{"compound": "InCd2CuS4", "space_group": "I-42m, No. 121", "method": "r²SCAN", "computed E_gap [eV]": 0.60}
{"compound": "Sr6BiAlB6O18", "space_group": "R-3, No. 148", "method": "r²SCAN", "computed E_gap [eV]": 4.77}
{"compound": "antiperovskite InSc3N", "method": "GGA-PBEsol", "computed E_gap [eV]": 0.00}
{"compound": "LiCuAl2Te4", "space_group": "I-42m", "method": "HSE", "computed E_gap [eV]": 1.92}
{"compound": "Zn3LaGe", "space_group": "Cmcm, No. 63", "method": "r²SCAN", "computed E_gap [eV]": 0.00}
{"compound": "cubic aluminium antimonide", "method": "HSE06+D3", "computed E_gap [eV]": 1.71, "lab value": "band gap = 1.6 eV (zincblende, 0 K)"}
{"compound": "Sn7CoZn8Ag16Te8S24", "space_group": "Cm, No. 8", "method": "HSE", "computed E_gap [eV]": 0.00}
{"compound": "ordered CuTe0.75Se0.25", "space_group": "Pmm2, No. 25", "method": "HSE", "computed E_gap [eV]": 0.00}
{"compound": "ZnSc2N", "space_group": "P6_3/mmc, No. 194", "method": "r²SCAN", "computed E_gap [eV]": 0.00}
{"compound": "SnCaBa4Si8B4O28", "space_group": "Fmm2, No. 42", "method": "PBE0", "computed E_gap [eV]": 5.41}
{"compound": "BiIn2Se", "space_group": "I4_1/amd, No. 141", "method": "r2SCAN+rVV10", "computed E_gap [eV]": 0.00}
{"compound": "ordered Mg0.75Zn0.25Te", "space_group": "I-42m, No. 121", "method": "DD-r2SCANH with spin-orbit coupling", "computed E_gap [eV]": 3.36}
{"compound": "InAgSeS", "space_group": "I2_12_12_1, No. 24", "method": "DD-r2SCANH with spin-orbit coupling", "computed E_gap [eV]": 1.41}
{"compound": "Al2SiTe", "space_group": "I-42d, No. 122", "method": "an optimally tuned hybrid with spin-orbit coupling", "computed E_gap [eV]": 1.56}
{"compound": "tin tetrahydride", "space_group": "C2/c, No. 15", "method": "HSE", "computed E_gap [eV]": 6.05}
{"compound": "Zr15NbO32", "space_group": "P1", "method": "HSE", "computed E_gap [eV]": 1.81}
{"compound": "lanthanum orthoniobate", "space_group": "P2_1/c, No. 14", "method": "HSE", "computed E_gap [eV]": 4.93, "lab value": "LaNbO4 (monoclinic fergusonite, C2/c): band gap = 4.35 eV (powder, UV-vis diffuse reflectance)"}
{"compound": "RuAsS", "space_group": "P21", "method": "G0W0 with spin-orbit coupling", "computed E_gap [eV]": 0.59, "lab value": "RuAsS (arsenopyrite type, P21/c): optical gap = 1.2 eV (298 K, approximate, diffuse reflectance)"}
{"compound": "NbSc3Zn4Ag8F28", "space_group": "P1, No. 1", "method": "r²SCAN", "computed E_gap [eV]": 1.38}
{"compound": "AlHg2CuTe4", "space_group": "I-42m, No. 121", "method": "HSE", "computed E_gap [eV]": 0.99}
{"compound": "kyawthuite (BiSbO4)", "space_group": "C2/c", "method": "DD-r2SCANH with spin-orbit coupling", "computed E_gap [eV]": 4.79}
{"compound": "zinc-blende aluminium arsenide", "space_group": "F-43m, No. 216", "method": "evGW0", "computed E_gap [eV]": 2.51, "lab value": "band gap = 2.23 eV (4 K)"}
{"compound": "CdK4As2", "space_group": "R-3m, No. 166", "method": "DD-RSH-CAM with spin-orbit coupling", "computed E_gap [eV]": 1.83}
{"compound": "La7GaNb24O72", "space_group": "Cm", "method": "HSE", "computed E_gap [eV]": 3.42}
{"compound": "In2Cs3I7", "space_group": "I4/mmm, No. 139", "method": "r2SCANh", "computed E_gap [eV]": 0.00}
{"compound": "Bi3Se4", "space_group": "R-3m", "method": "vdW-DF-cx", "computed E_gap [eV]": 0.00}
{"compound": "InCdPSe", "space_group": "Pmn2_1, No. 31", "method": "HSE", "computed E_gap [eV]": 1.34}
{"compound": "Al5Ni3Hf2", "space_group": "Cmc2_1, No. 36", "method": "r²SCAN", "computed E_gap [eV]": 0.00}
{"compound": "Al8Mn4Ca", "space_group": "I4/mmm, No. 139", "method": "r²SCAN", "computed E_gap [eV]": 0.00}
{"compound": "GaInZnS4", "space_group": "I-4, No. 82", "method": "HSE", "computed E_gap [eV]": 3.09}
{"compound": "Ga2CaTe4", "space_group": "Cccm, No. 66", "method": "HSE", "computed E_gap [eV]": 1.01}
{"compound": "BiLuS3", "space_group": "R3c, No. 161", "method": "HSE", "computed E_gap [eV]": 2.60}